{"formula": "Mg1 S2 Zn1", "sg": "P3m1, trigonal", "case": "(11-20)-oriented surface, 9.7 Å thick film", "xc": "r2SCAN", "computed smallest direct gap [eV]": 3.490}
{"formula": "N2 Sc1 Y1", "sg": "R-3m, rhombohedral", "xc": "TASK", "computed smallest direct gap [eV]": 1.568}
{"formula": "Cd1 O2 Rb2", "sg": "Pbcn, orthorhombic", "case": "(010)-oriented surface, 9.5 Å thick film", "xc": "TASK", "computed smallest direct gap [eV]": 2.129}
{"formula": "Ge1 Sn1", "sg": "P21, monoclinic", "case": "(001)-oriented surface, hydrogen-terminated film, 15.1 Å thick", "xc": "HISS", "computed smallest direct gap [eV]": 1.397}
{"formula": "Ga2 Po1 Se4", "sg": "I4/m, tetragonal", "xc": "OFR2", "computed smallest direct gap [eV]": 1.835}
{"formula": "Cd2 Hg1 S1 Se2", "sg": "Cmc21, orthorhombic", "case": "(010)-oriented surface, 7.4 Å thick film", "xc": "sX-LDA", "computed smallest direct gap [eV]": 1.761}
{"formula": "silver copper sulfide (AgCuS)", "sg": "Pnma, orthorhombic", "xc": "HSE06", "remark": "doubtful", "computed smallest direct gap [eV]": 1.201, "experiment": "AgCuS (room-temperature orthorhombic (beta), Cmc21): band gap = 0.9 eV (optical diffuse reflectance)"}
{"formula": "lutetium pyrogermanate (Lu2Ge2O7)", "sg": "C2/m, monoclinic", "case": "(110)-oriented surface, 16.1 Å thick film", "xc": "HLE16", "computed smallest direct gap [eV]": 4.797}
{"formula": "At2 F1 La1", "sg": "R3m, rhombohedral", "case": "sheet, layer count 1", "xc": "r²SCAN+D3(BJ)", "computed smallest direct gap [eV]": 2.526}
{"formula": "InGa3AlP5", "sg": "Cm", "case": "(010) surface, 7.8 Å film", "xc": "r²SCAN+D4", "computed smallest direct gap [eV]": 1.582}
{"formula": "S1 Se2 Te2 Zn5", "sg": "I-4m2, tetragonal", "case": "(100)-oriented surface, 8.2 Å thick film", "xc": "HISS+SOC", "computed smallest direct gap [eV]": 2.698}
{"formula": "Br2 Ca1 H2 O2 Pb1", "sg": "Cm, monoclinic", "case": "(010)-oriented surface, 5.8 Å thick film", "xc": "HSE06", "computed smallest direct gap [eV]": 4.231}
{"formula": "La1 Nb2 O6", "sg": "C2/m, monoclinic", "case": "(110)-oriented surface, 14.7 Å thick film", "xc": "PBEsol", "computed smallest direct gap [eV]": 0.541}
{"formula": "Ga2 In2 S3 Se3", "sg": "C2, monoclinic", "case": "(100)-oriented surface, 14.3 Å thick film", "xc": "HSE06", "computed smallest direct gap [eV]": 1.155}
{"formula": "Cd3 S2 Te1", "sg": "Imm2, orthorhombic", "xc": "HISS+SOC", "computed smallest direct gap [eV]": 1.670}
{"formula": "Bi2 S3 Sb2 Te3", "sg": "P2/m, monoclinic", "case": "sheet, 3-layer slab", "xc": "HISS", "computed smallest direct gap [eV]": 0.595}
{"formula": "tin selenide (SnSe)", "sg": "I4/mmm, tetragonal", "case": "(110)-oriented surface, 6.0 Å thick film", "xc": "HSE06", "computed smallest direct gap [eV]": 0.932, "experiment": "bulk SnSe (orthorhombic layered Pmcn, Pnma): smallest direct gap = 1.05 eV (300 K, polarised white-light reflection/transmission)"}
{"formula": "Cu1 Ga1 O3 S1 Sr2", "sg": "P4/nmm, tetragonal", "xc": "HSE12", "computed smallest direct gap [eV]": 2.474, "experiment": "band gap = 2.43 eV (powder, diffuse reflectance)"}
{"formula": "Ag2 Sr1 Te2", "sg": "C2/c, monoclinic", "case": "(010)-oriented surface, 8.8 Å thick film", "xc": "HSE06", "computed smallest direct gap [eV]": 1.885}
{"formula": "K2Sn3Te5", "sg": "C2/m", "case": "(010) surface, 9.0 Å film", "xc": "HSE06", "computed smallest direct gap [eV]": 0.563}
{"formula": "H1 S1 Sc1", "sg": "P-6m2, hexagonal", "xc": "LDA", "computed smallest direct gap [eV]": 0.725}
{"formula": "O4 Pt1 Sn1", "sg": "Cmmm, orthorhombic", "case": "(010)-oriented surface, 6.6 Å thick film", "xc": "HSE06", "computed smallest direct gap [eV]": 1.303}
{"formula": "anti-B-sesquioxide-type Mg3N2", "sg": "C2/m", "case": "(001) surface, 10.6 Å film", "xc": "HSE06", "computed smallest direct gap [eV]": 0.456, "experiment": "bulk Mg3N2 (Ia-3): band gap = 2.8 eV"}
{"formula": "B1 Cu1 O2", "sg": "I-42d, tetragonal", "case": "(110)-oriented surface, 6.1 Å thick film", "xc": "HISS", "computed smallest direct gap [eV]": 4.561}
{"formula": "GaAl4PAs4", "sg": "Imm2", "case": "(100) surface, 8.0 Å film", "xc": "HSE12s+SOC", "computed smallest direct gap [eV]": 1.877}
{"formula": "K1 Lu1 O2", "sg": "P63/mmc, hexagonal", "xc": "HISS+SOC", "computed smallest direct gap [eV]": 6.171, "hole mass (harmonic mean over directions) [m_e]": 1.240}
{"formula": "Ge1 O8 Si1 Sn2", "sg": "Imm2, orthorhombic", "case": "(010)-oriented surface, 9.7 Å thick film", "xc": "HSEsol", "computed smallest direct gap [eV]": 2.745}
{"formula": "As1 Cu1 Te3", "sg": "Cmc21, orthorhombic", "xc": "r2SCAN", "remark": "doubtful: the gap is so narrow that the bands may be crossed or inverted", "computed smallest direct gap [eV]": 0.283}
{"formula": "Bi1 Br6 Cs1 Sr1", "sg": "P312, trigonal", "case": "(11-20)-oriented surface, 3.8 Å thick film", "xc": "HSE06", "computed smallest direct gap [eV]": 3.518}
{"formula": "double perovskite Ca2AlNbO6", "case": "(010)-oriented surface, 5.4 Å thick film", "xc": "HISS", "computed smallest direct gap [eV]": 5.428}
{"formula": "O3 Pt1 Sr1", "sg": "Cmcm, orthorhombic", "case": "(110)-oriented surface, 9.2 Å thick film", "xc": "HISS+SOC", "computed smallest direct gap [eV]": 2.608}
{"formula": "Rb2MgHF3", "sg": "Immm", "case": "(100) surface, 10.1 Å film", "xc": "MS0", "computed smallest direct gap [eV]": 4.264}